tetragonal Hf2V (space group P4/nmm, tetragonal) by PBEsol+DMFT => calculated bandgap energy 0.00 eV
monoclinic BiC2O3 (space group C2/m, monoclinic), biaxially strained by -1.6% in the (100) plane by TPSSh => calculated bandgap energy 3.21 eV
triclinic AgCdO3SV (space group P1, triclinic) by PBEsol => calculated bandgap energy 1.73 eV
cubic AlAsCa2O6 (space group Fm-3m, cubic), at the lattice parameters of Sr2AlAsO6 by HSE06 => calculated bandgap energy 3.28 eV
hexagonal Au3Mo (space group P63/mmc, hexagonal), at the lattice parameters of MoIr3 by HSE06 => calculated bandgap energy 0.00 eV
PdBi2 (space group Pa-3) by HSE12 => calculated bandgap energy 0.00 eV; vs lab value: PdBi2 (C2/m): band gap = 0 eV (a metal, no gap)
tetragonal Al2ScZr3 (space group P-4m2, tetragonal) by MS0 => calculated bandgap energy 0.00 eV
orthorhombic Ba2O6TiZr (space group Amm2, orthorhombic) by AM05 => calculated bandgap energy 2.76 eV; vs lab value: Ba2O6TiZr (alloy, Pm-3m): band gap = 3.3 eV (diffuse reflectance)